According to GGA-PBE, V5ZnB4 (space group P4/m, #83) has a crystallographic density D_x of 6.07 g cm⁻³, a ΔE vs. competing phases of 112 meV per atom, an E_coh of 5.90 eV atom⁻¹ and a DOS at E_F of 0.55 per eV per atom.
At the HSE level, LiBO2 (space group Pca21) shows a theoretical band-gap energy of 9.95 eV. Measurements on LiBO2 (P21/c) find an optical gap of 7.56 eV (vacuum-UV transmission cutoff).
At the r²SCAN level, NaPt2Zn3 (space group P6/mmm, #191) shows an incompressibility of 98 GPa.
At the r²SCAN level, CuZn2AlTe4 (space group I-42m, #121) shows a net magnetization of 0.00 Bohr magnetons per atom.
At the GGA-PBE level, BaAu2Be2 (space group I4/mmm) shows a net magnetization of 0.00 Bohr magnetons per atom.
At the r²SCAN level, ZrTiCo2 (space group Fm-3m, #225) (spin-restricted) shows an incompressibility of 170 GPa.
At the r²SCAN level, Cs2CuF6 (space group I4/mmm, #139) shows a crystallographic density D_x of 4.14 g cm⁻³, a ΔE vs. competing phases of -45 meV per atom and an E_coh of 3.39 eV atom⁻¹.
At the HSE level, Zn3FeSe3S (space group Pmm2, #25) shows a formation enthalpy of -0.84 eV atom⁻¹.
At the r2SCAN+U+rVV10 level, Mn2FeCl6 (space group P42/mnm) shows a crystallographic density D_x of 3.19 g cm⁻³.
At the r2SCAN+rVV10 level, NaRuWO6 (space group P21/m, #11) shows a crystallographic density D_x of 6.35 g cm⁻³, a ΔE vs. competing phases of 18 meV per atom and an E_coh of 5.54 eV atom⁻¹.
At the PBE0 level, rubidium hexafluoridobromate(V) (RbBrF6) (space group Fm-3m, #225) shows a theoretical minimum direct band gap of 6.22 eV, a crystallographic density D_x of 2.23 g cm⁻³ and a ΔE vs. competing phases of 7 meV per atom.
At the r²SCAN level, CaCo2Ge2 (space group I4/mmm, #139) shows a crystallographic density D_x of 6.32 g cm⁻³, a ΔE vs. competing phases of -58 meV per atom, an E_coh of 4.26 eV atom⁻¹ and a DOS at E_F of 0.33 per eV per atom.